{"formula": "Mg2ZnO3", "sg": "P-3m1", "case": "+1% biaxial strain in the (11-20) plane", "xc": "PBEsol", "mean electron mass [m_e]": 0.30}
{"formula": "SnSiO₄", "sg": "No. 109", "case": "under biaxial strain of +2.4% in the (001) plane, other dimensions fixed", "xc": "r2SCAN", "mean electron mass [m_e]": 0.28}
{"formula": "Pb₂AlNbO₆", "sg": "No. 25", "xc": "LDA", "remark": "doubtful", "mean electron mass [m_e]": 0.86}
{"formula": "SrAl₂B₂O₇", "sg": "No. 155", "xc": "PBEsol", "mean electron mass [m_e]": 0.54}
{"formula": "TiGeN₂O", "sg": "No. 9", "xc": "GLLB-SC", "remark": "doubtful", "mean electron mass [m_e]": 2.31}
{"formula": "In₃Ga₂AlN₆", "sg": "No. 8", "xc": "PBE", "mean electron mass [m_e]": 0.08}
{"formula": "rhombohedral BaTiO3", "sg": "R3m", "case": "+3% uniaxial strain along [0001], other dimensions held", "xc": "PW91", "mean electron mass [m_e]": 1.31, "expt.": "unstrained BaTiO3 (P4mm): electron mass = 6.5 m_e"}
{"formula": "B2 KI", "case": "under biaxial strain of +1.6% in the (110) plane", "xc": "rSCAN", "mean electron mass [m_e]": 0.30, "expt.": "unstrained KI (NaCl structure, Fm-3m): electron mass = 0.398 m_e (band mass, not polaron mass)"}
{"formula": "WMoO₆", "sg": "No. 51", "case": "under biaxial strain of -2% in the (100) plane", "xc": "PBE", "remark": "doubtful: the gap is so narrow that the bands may be inverted", "mean electron mass [m_e]": 0.23}
{"formula": "GaAlBN₃", "sg": "No. 156", "case": "under 6 GPa", "xc": "r2SCAN", "mean electron mass [m_e]": 0.40}
{"formula": "Rb₂AgInCl₆ double perovskite", "sg": "No. 225", "xc": "PBEsol", "mean electron mass [m_e]": 0.26}
{"formula": "beta-BiI", "sg": "No. 12", "case": "under biaxial strain of +3.6% in the (100) plane", "xc": "PBE+D3(BJ)", "remark": "doubtful: the gap is so narrow that the bands may be inverted", "mean electron mass [m_e]": 0.11, "expt.": "BiI (C2/m): electron mass = 0.15 m_e (2.6e+18 carriers per cm³, in the basal plane, Shubnikov-de Haas cyclotron mass)"}